Compound, Space group, Theory, V/N [Å³ per atom], experimental value
Hg2ZnTeSe2, "I-4m2, No. 119", r2SCAN+rVV10, 28.4, -
Sr10PbBi4HfO24, "P-1, No. 2", DFT-r2SCAN, 15.1, -
RbNaTl6Sr12O16, "P3m1, No. 156", r2SCAN+rVV10, 19.1, -
La4Mg7Ge6, "C2/m, No. 12", DFT-r2SCAN, 23.8, "volume = 23.76 Å³/atom (296 K, diffraction)"
NiPd2Te4, P3m1, vdW-DF-cx, 21.7, -
layered perovskite Sr2Nb2O7, "Cmc21, No. 36", DFT-r2SCAN, 13.9, volume = 13.58 Å³/atom (diffraction)
Th3Bi, "P4/nmm, No. 129", DFT-r2SCAN, 33.3, -
Cu2V4O11, "C2/m, No. 12", r2SCAN+U, 11.7, -
TlAgS, "Pnma, No. 62", DFT-r2SCAN, 24.3, -
AgAl2PS6, "Fdd2, No. 43", DFT-HSE06, 22.8, -
LiAlTe2, "Pna21, No. 33", r2SCAN+rVV10, 29.8, -
Ag15Pd2Ir15S32, "P2, No. 3", r2SCANh, 19.5, -
Na2SbOF5, "Pmn21, No. 31", r2SCAN+rVV10, 13.9, -
MoGa3Al12Sb15P, "R3m, No. 160", r2SCAN+rVV10, 28.5, -
Dy2MgSiO6, "P21/c, No. 14", DFT-r2SCAN, 10.3, -
cubic Rb3Sb, -, r2SCAN+rVV10, 41.8, -
Mg2CdTeSe2, "Imm2, No. 44", r2SCAN+rVV10, 28.9, -
HfSnN2, "P21/m, No. 11", DFT-r2SCAN, 17.1, -
TlLa15In15IrO48, "P1, No. 1", r2SCANh, 13.8, -
IrPt20Cu7Au4, "P4/mmm, No. 123", DFT-r2SCAN, 14.8, -
Pd5Pb3, "C2/c, No. 15", revTPSS, 18.4, -
Na2Zn2TeO6, "C2221, No. 20", DFT-r2SCAN, 12.1, -
CuMgBeAlS4, Pc, DFT-r2SCAN, 18.3, -
Li2ThGe2, "P4/nmm, No. 129", DFT-r2SCAN, 18.8, -